When CuCa2O3 in Immm is calculated with r²SCAN, the maximum atomic magnetic moment μ_max is 0.48 μ_B, the saturation magnetic polarisation Js is 0.00 T and the energy change from FM to the most stable non-FM ordering is -84 meV per magnetic atom. In the lab, CuCa2O3 (Immm) shows an ordered moment of 0.1 μB (for Cu, approximate value).

When BeCd3Te4 in P-43m is calculated with r2SCAN+rVV10, the crystallographic density Dx is 5.69 g/cm^3, the formation energy ΔEcp relative to the most competing phases is 29 meV atom⁻¹ and the atomisation energy per atom is 2.69 eV per atom.

We ran QSGW on chalcopyrite MgSiP2 in I-42d and found that its calculated band gap Eg is 2.65 eV. As measured, it has a band gap of 2.03 eV (chalcopyrite).

When murchisite (Cr5S6) in P-31c is calculated with r²SCAN, the shear elastic modulus is 27 GPa and the Young's modulus is 74 GPa.

We ran r²SCAN on NbGdNaKO5 in P4/nmm and found that its ΔEf is -2.90 eV per atom.

When the Zn3Y4Li (116) surface in I4/mmm is calculated with r²SCAN, the vacuum work function is 3.29 eV.

We ran r2SCANh on Be16Si16As16P15N in P1 and found that its cell volume per atom is 17.3 A^3/atom.

We ran r²SCAN on the In3Ba7O2 (010) surface in Cmmm (remark: on the BaIn side of (010), next to Ba, at a higher saddle than the lowest, with the bond at 0.83 Å) and found that its TS energy for H2 bond scission calculated with the r2SCAN meta-GGA is 0.18 eV.

We ran PBEsol on Ti5Te4 in I4/m (face: (1 1 0)) and found that its (110) surface energy (lowest-energy termination) is 0.52 J m-2 and its (110) work function for the energetically most favorable termination is 3.76 eV.

We ran r²SCAN on Hf2Ir in Pnma and found that its crystallographic density Dx is 15.27 g/cm^3, its atomisation energy per atom is 7.43 eV per atom and its DOS at EF is 0.626 per eV per atom.

When Bi3SbO7 in P-1 is calculated with r²SCAN, the crystallographic density Dx is 8.64 g/cm^3, the formation energy ΔEcp relative to the most competing phases is -14 meV atom⁻¹ and the atomisation energy per atom is 4.05 eV per atom.

We ran rev-vdW-DF2 on hexagonal Sb2Te in P-3m1 and found that its crystallographic density Dx is 6.41 g/cm^3, its formation energy ΔEcp relative to the most competing phases is 6 meV atom⁻¹ and its DOS at EF is 0.06 per eV per atom.

When MnZn13 in C2/m is calculated with r²SCAN, the magnetic moment per atom is 0.00 μ_B/atom.

When Pd2Ba2Ge in Fdd2 is calculated with r²SCAN, the magnetic moment per atom is 0.00 μ_B/atom.

When the V2La3N6 (001) surface in I4/mmm (slab: large) is calculated with RPBE, the RPBE-calculated oxygen adsorption energy ΔE_O* is 1.125 eV.

When As_S in alacranite (As8S9) is calculated with r2SCAN+rVV10, against HSE06's band edges, the defect donor level below the conduction band edge is 1.68 eV, the acceptor energy level EA measured from the top of the valence band is 1.51 eV and the deepest defect energy level (above the VBM or below the CBM, whichever is closer) is 0.89 eV.

When PtYAs in P6_3/mmc is calculated with r²SCAN, the crystallographic density Dx is 9.84 g/cm^3, the formation energy ΔEcp relative to the most competing phases is -28 meV atom⁻¹, the atomisation energy per atom is 5.60 eV per atom and the DOS at EF is 0.23 per eV per atom.

When PKU-5 (Al4B6O15) is calculated with HSE06, the magnetic moment per atom is 0.00 μ_B/atom.

We ran the study of doping limits (r2SCAN, against HSE06's band edges) on Al4CaS7 in Pmn2_1 and found that its n-type doping limit (E_CBM − EF) is 1.19 eV.

We ran HSEsol on Al8Cu4Ag3TlTe16 in P1 (no spin) and found that its crystallographic density Dx is 5.50 g/cm^3.

When BaLi2As in P4/nmm is calculated with r2SCAN+rVV10, the magnetic moment per atom is 0.00 μ_B/atom.

We ran r²SCAN on MnHf2Si2 in C2/m and found that its calculated band gap Eg is 0.00 eV.

We ran r2SCAN+rVV10 on the BiTl2Ca (111) surface in P4/mmm and found that its vacuum work function is 3.65 eV.

We ran r²SCAN on ScAl3 in R-3m and found that its shear elastic modulus is 69 GPa and its Young's modulus is 165 GPa. Experiment gives ScAl3 (L1_2, Pm-3m) a Young's modulus of 166 GPa (298 K). Experiment gives ScAl3 (Pm-3m) a shear modulus of 68 GPa.

We ran HSE06, as a correction to r2SCAN+rVV10 on the (110) surface of CuInGeS4 in I-4 (remark: about 0.5 eV more on a face of like energy; a learned potential puts a cut that couldn't be used 0.10 J/m² lower) and found that its ionization potential from the HSE06 hybrid functional is 6.20 eV and its HSE06 electron affinity of the most stable surface is 3.70 eV.

When Nd63Sc in Fm-3m is calculated with r²SCAN, the crystallographic density Dx is 6.71 g/cm^3, the formation energy ΔEcp relative to the most competing phases is 17 meV atom⁻¹ and the DOS at EF is 1.33 per eV per atom.

When hexagonal InGaO3 in P63/mmc is calculated with r2SCAN+rVV10, the magnetic moment per atom is 0.00 μ_B/atom.

We ran derived from a search for surface states (r2SCAN) on Ta2BaO6 in Pbam (remark: may differ on a face or cut of like energy) and found that its semi-local surface gap normalised to the bulk value, Eg,surf/Eg,bulk is 96 %.

We ran r2SCAN+rVV10 on Hg8Cd3MnTe12 in P1 and found that its bulk modulus B is 43 GPa.

When the (041) surface of La4SiO2 in Cmcm is calculated with r²SCAN, the surface energy per unit area is 0.83 J m-2.

When DyBiTe3 in R3m is calculated with HSE06 (remark: 4f levels left out), the calculated band gap Eg is 1.43 eV.

When TbPtAs in P63/mmc is calculated with r²SCAN (remark: 4f moments left out), the magnetic moment per atom is 0.00 μ_B/atom.